DFT results

HfS3 (space group P21/m) by PBE+D3(BJ) => volume 19.9 Å³ per atom
Ca<sub>3</sub>BN<sub>3</sub> (space group P4/mmm) by SevenNet-0+D3(BJ) (machine-learned potential) => volume 14.3 Å³ per atom [expt.: volume = 14.78 Å³/atom (diffraction)]
Re<sub>3</sub>Se<sub>4</sub>Cl (space group P-1) by PBE+D3(BJ) => volume 21.8 Å³ per atom
SnSiO<sub>4</sub> (space group C222<sub>1</sub>) by DFT-PBEsol => volume 16.3 Å³ per atom
ThSi2-type barium digermanide (space group I4<sub>1</sub>/amd) by PET-OMat-S (machine-learned potential) => volume 28.7 Å³ per atom [expt.: volume = 27.76 Å³/atom (diffraction)]
AuMo<sub>2</sub> (space group P-3m1) by EAM (force field) => volume 16.5 Å³ per atom
La2PdPt3Ga3Al3 (space group P3m1) by PET-MAD-S 1.6 (machine-learned potential) => volume 18.5 Å³ per atom
MoGeSi (space group Cmcm) by DFT-PBE => volume 14.5 Å³ per atom
Cu<sub>2</sub>BaO<sub>2</sub> (space group I4<sub>1</sub>/amd) by MACE-MPA-0+D3(BJ) (machine-learned potential) => volume 16.3 Å³ per atom [expt.: volume = 16.48 Å³/atom (diffraction)]
GaAl3As2SbP (space group Pm) by PBE+D3 => volume 24.1 Å³ per atom
Hf5CP3N (space group Cm) by PET-OMat-S (machine-learned potential) => volume 15.9 Å³ per atom
Zn<sub>3</sub>Li (space group P6<sub>3</sub>/mmc) by DFT (LDA) => volume 12.7 Å³ per atom
ZnMg<sub>4</sub>O<sub>5</sub> (space group Immm) by DFT-PBEsol => volume 9.4 Å³ per atom
ZnMgSe<sub>2</sub> (space group P4/mmm) by DFT-PBEsol => volume 19.3 Å³ per atom
WNbS<sub>2</sub>Se<sub>2</sub> (space group Pm) by r2SCAN+D3(BJ) => volume 20.0 Å³ per atom
MoTiN (space group P3m1) by DFT-PBEsol => volume 12.0 Å³ per atom
Ti<sub>2</sub>PbSrO<sub>6</sub> (space group P4/mmm) by DFT-PBE => volume 12.3 Å³ per atom
CdZnSiGeO<sub>6</sub> (space group R3) by MACE-MPA-0 (machine-learned potential) => volume 9.8 Å³ per atom
Sn<sub>3</sub>Ni<sub>3</sub>TiZrHf (space group Cm) by DFT-PBEsol => volume 18.1 Å³ per atom
Al<sub>3</sub>GaAs<sub>4</sub> (space group P-3m1) by DFT-PBEsol => volume 18.3 Å³ per atom
zinc-blende HgSe (space group F-43m) by Stillinger-Weber (force field) => volume 28.2 Å³ per atom [expt.: volume = 28.15 Å³/atom (diffraction)]
Na6O2ClI (space group P4/mmm) by MACE-MPA-0 (machine-learned potential) => volume 20.7 Å³ per atom
STO (space group R3m) by PET-MAD-S 1.6 (machine-learned potential) => volume 12.0 Å³ per atom [expt.: SrTiO3 (Pm-3m): volume = 11.91 Å³/atom (diffraction)]
ZnIn2Te3Se (space group Cm) by PBE+D3(BJ) => volume 32.2 Å³ per atom